the reaction Al(N(CH3)2)2(iPr-amd)* → Al(N(CH3)2)(iPr-amd)* + N(CH3)2* on Al/Ni-terminated NiAl(110), iPr-amd: N,N'-diisopropylacetamidinate / RPBE//rev-vdW-DF2 / E_a,app (from the gas-phase reactant): 0.81 eV
Ti(CH3NCH2)(N(CH3)2)2Cp adsorbed on Si-terminated TiSi(210) (axes b < c < a) / rev-vdW-DF2 (remark: some starts fell apart, so it may be short-lived) / smallest bond length between C of the adsorbate and Si of the surface: 2.09 Å / smallest bond length between C of the adsorbate and Ti of the surface: 2.53 Å / smallest bond length between N of the adsorbate and Ti of the surface: 2.21 Å / largest Ti-N bond length inside the adsorbate: 2.19 Å / largest C-N bond length inside the adsorbate: 1.48 Å / largest Ti-C bond length inside the adsorbate: 2.43 Å
Al3YN4 in Cm, zinc at the yttrium position, ordered phase of the alloy / DD-RSH-CAM (remark: this method missed its lab check on levels) / emission linewidth at 300 K for electron capture by the 0 charge state: 0.59 eV
ZrP2 in Pnma, c > a > b / r²SCAN / cell parameter a: 6.517 Å / lattice constant b: 3.528 Å / unit-cell parameter c: 8.793 Å; vs measured: a = 6.505, b = 3.517, c = 8.757 Å (diffraction, on the paper's own axes)
the gas-phase dissociation TiH2F → TiHF + H / r²SCAN-D4//ωB97X-D3(BJ) (remark: not checked against measurements) / 0 K bond dissociation energy: 2.65 eV
a-InGaZnO (In:Ga:Zn = 2:1:1), Ga atom (with a share of the trapped electrons; neighbours O at 1.82, 1.85 and 1.89 Å; nearest metal In at 2.89 Å; 1.63 Å from the defect) at an O vacancy (charge 0; the missing O was bonded to 2 In and 1 Ga; nearest metals Ga at 1.6 Å, In at 1.7 Å, In at 2.2 Å, Zn at 3.8 Å and In at 3.9 Å) / HSE06 on r²SCAN geometries (remark: such values missed their lab check; a learned potential made the glass) / NQCC C_Q for Ga-71: 17.0 MHz / EFG asymmetry parameter η: 0.67
sphalerite-structure GaN:(Zn,Si) with 8.33 at.% Zn and 8.33 at.% Si relative to all cations, zero stress, one Ga40Zn4Si4N48 special quasirandom structure (SQS) / LDA (remark: not checked against measurements) / relative energy with respect to the wurtzite phase: -16.6 meV per formula unit
a-InZnO (In:Zn = 1:5), O atom (bonded to 1 In and 3 Zn; 3.55 Å from the defect) at an O vacancy (charge 0; the missing O was bonded to 3 In and 2 Zn; nearest metals In at 1.5 Å, Zn at 2.2 Å, Zn at 2.3 Å, In at 2.6 Å and In at 2.6 Å) / r²SCAN (remark: not checked against measurements; a learned potential made the glass; with the core hole its sign may differ) / initial-state O 1s binding energy relative to the average for oxygen in the defect-free film: 0.24 eV / O 1s binding energy shift without final-state effects, relative to the same atom in the absence of the defect: 0.10 eV
amorphous Ga-Zn oxide (Ga:Zn = 1:5), O atom (neighbours Zn at 1.95 Å (which has 4 O), Zn at 1.97 Å (4 O), Zn at 1.99 Å (3 O), Zn at 2.04 Å (4 O); 3.16 Å from the defect) at an O vacancy (charge +1; the missing O was bonded to 1 Ga and 2 Zn; nearest metals Zn at 1.7 Å, Zn at 1.8 Å, Ga at 2.5 Å, Zn at 2.7 Å and Zn at 2.8 Å) / HSE06 on r²SCAN geometries (remark: not checked against measurements; a learned potential made the glass; this form is never the stable one in HSE06) / isotropic hyperfine interaction constant of the ¹⁷O nucleus: -34.1 MHz / smallest-magnitude principal value of the ¹⁷O hyperfine tensor: -23.9 MHz / principal ¹⁷O hyperfine coupling constant of intermediate magnitude: -24.3 MHz / principal ¹⁷O HFCC (largest in magnitude): -54.2 MHz
a-SiO2 with a surface OH coverage of 4.1 per nm², Mo(CO)6 adsorbed on a full inhibitor layer of benzotriazole (bound by benzotriazole + OH* → C6H4N3* + H2O; 2.1 per nm²), less one molecule per cell,, slab cell with a surface area of 1.45 nm² / r²SCAN+rVV10 (remark: one patch of a glass that a learned potential made; the reference layer relaxed to a lower form; the slab has a lower form) / min. d(O···O) between adsorbate and surface: 2.84 Å / elevation of the precursor's Mo above the highest non-hydrogen atom of the undisturbed layer: 0.6 Å / adsorbate net charge from Bader analysis: -0.02 e
[CoF(OH)(H2O)4] species in an aqueous medium, six-coordinate octahedral, total spin 3/2 / ωB97M-V/SMD//B3LYP-D4 with 12 explicit outer waters / summed IAO partial charge of the outer waters: -0.01 e
SiCH3* + H* → CH4* + Si* on the silicon-terminated (110) surface of Mo3Si / rev-vdW-DF2 / breaking C-Si bond distance at the TS: 2.23 Å / C-H bond length in the transition state (forming bond): 1.48 Å / abs(ν_imag) at the TS, rigid slab: 1272 cm^-1 / net QTAIM charge on the adsorbate in the transition state: -0.10 e / ΔZPE‡ (forward): -0.09 eV
polar orthorhombic (Pca21) HfO2 with Ce on 6.25% of the cation sites, (111)-oriented film at -1% epitaxial strain, biaxial, one Hf30Ce2O64 special quasirandom structure, uniform switching through the t-phase / HSE06 on r²SCAN+rVV10 geometries (remark: not checked against measurements) / energy barrier to polarisation reversal, ΔE_b: 66.5 meV per formula unit
hydroxylated monoclinic ZrO2(-111) with 4.5 bridging OH nm⁻², tetrakis(dimethylamido)hafnium adsorbed on a full inhibitor layer of butanethiol (bound by BuSH + OH* → C4H9S* + H2O; 3.0 per nm²), slab cell with a surface area of 1.33 nm² / transition-state theory on optB88-vdW//r²SCAN+rVV10 (remark: not checked against measurements; with estimated vibrations) / activation energy for molecular desorption from the Arrhenius equation at 250 °C: 1.17 eV / log10(k_des/s⁻¹) for molecular desorption at 150 °C: 5.2 / log10(k_des/s⁻¹) for molecular desorption at 250 °C: 7.8 / log10(k_des/s⁻¹) for molecular desorption at 350 °C: 9.6
bare Cu(111), inhibitor layer of octylphosphonic acid (bound by OctPO3H2 → PC8H18O3* + ½ H2), 1.48 nm² cell / optB88-vdW//r²SCAN+rVV10 (remark: r2SCAN+rVV10 missed its lab check on layers' densities and losses) / reaction energy per added molecule from 0 to 0.7 per nm²: -1.59 eV / reaction energy per added molecule from 0.7 to 1.3 per nm²: -2.55 eV / reaction energy per added molecule from 1.3 to 2 per nm²: -1.77 eV / reaction energy per added molecule from 2 to 2.7 per nm²: -1.87 eV / reaction energy per added molecule from 2.7 to 3.4 per nm²: -2.31 eV / reaction energy per added molecule from 3.4 to 4 per nm²: -2.97 eV
surface-fluorinated monoclinic HfO2(-111) (F areal density 18.3 nm⁻²), one impact of a neutral 25 eV F atom, incident along the normal, on a line that passes 1.14 Å from F 1.0 Å above the top and 1.30 Å from Hf 0.5 Å below the top, slab at 0 K / r²SCAN molecular dynamics (remark: one trajectory, not a mean) / kinetic energy of the retained atoms at the end of the 252 fs run: 9.58 eV / ΔE_pot(t_end = 252 fs): 8.49 eV / cumulative energy removed by heat-bath damping at the end of the run (t = 252 fs): 7.36 eV